Simulation summary

formula & symmetry & case & method & remark & result & measured \\
\hline
tetragonal lithium gallium selenide & P$\bar{4}$m2 & - & HSE06 & - & calculated smallest direct gap 2.342 eV & LiGaSe2 (Pna21): band gap = 3.3 eV (powder, diffuse reflectance) \\
tetragonal LiN$_2$Ta & I$\bar{4}$2d & - & evGW0@r2SCAN & - & calculated smallest direct gap 3.567 eV & - \\
XeF2 & I4/mmm & at 6 GPa & DSH+SOC & - & calculated smallest direct gap 5.555 eV & - \\
α-silicon nitride & P31c & [0001], [11$\bar{2}$0] shear strain component = +4.5% & GFN1-xTB (tight binding) & - & calculated smallest direct gap 4.717 eV & unstrained Si3N4 (P31c): optical gap = 5.6 eV (powder, diffuse reflectance edge) \\
Sr3Ga2O6 & I4/mmm & - & evGW0@r2SCAN & - & calculated smallest direct gap 3.945 eV & - \\
rhombohedral ordered Sn$_{0.25}$Si$_{0.75}$ & R3m & - & PBEsol & doubtful: the gap is so narrow that the bands may be crossed or inverted & calculated smallest direct gap 0.340 eV & - \\
moissanite-6H (silicon carbide) & - & biaxially strained by +3% in the (11$\bar{2}$0) plane, cell otherwise fixed & HSE06 & - & calculated smallest direct gap 3.975 eV & unstrained SiC (3C, F-43m): smallest direct gap = 5.8 eV (X5v-X1c critical point transition, assigned with band calculation, reflectivity) \\
cubic CsCu & Pm$\bar{3}$m & - & AK13 & - & calculated smallest direct gap 1.379 eV & - \\
trigonal ordered In$_{0.25}$Al$_{0.75}$N & P3m1 & +3% [0001] uniaxial strain, lateral dimensions fixed & r2SCANh & - & calculated smallest direct gap 2.200 eV & - \\
2H-aluminum nitride & - & - & PBEsol & - & calculated smallest direct gap 4.107 eV & band gap = 5.9 eV \\
GeSi5C6 & C222 & - & RS-DDH & - & calculated smallest direct gap 2.358 eV & - \\
tetragonal BaMo$_2$O$_4$ & I4$_1$/amd & at the lattice parameters of CaMo$_2$O$_4$ & r2SCAN0 & - & calculated smallest direct gap 3.080 eV; largest spin moment on one atom 1.755 μB & - \\
SiTe2 & I-42d & - & B3LYP & - & calculated smallest direct gap 2.653 eV & - \\
α-cadmium diphosphide & - & under uniaxial strain of -1% in the [010] direction & evGW0@r2SCAN & - & calculated smallest direct gap 2.551 eV & unstrained CdP2 (P43212): band gap = 2.02 eV (single crystal, 293 K) \\
MgSe & R3m & +3% uniaxial strain along [1-100], other dimensions held & SCAN+rVV10 & - & calculated smallest direct gap 3.124 eV & unstrained MgSe (zinc blende, F-43m): band gap = 4.05 eV (300 K) \\
OsGaAl & I4mm & - & HSE03 & - & calculated smallest direct gap 1.821 eV & - \\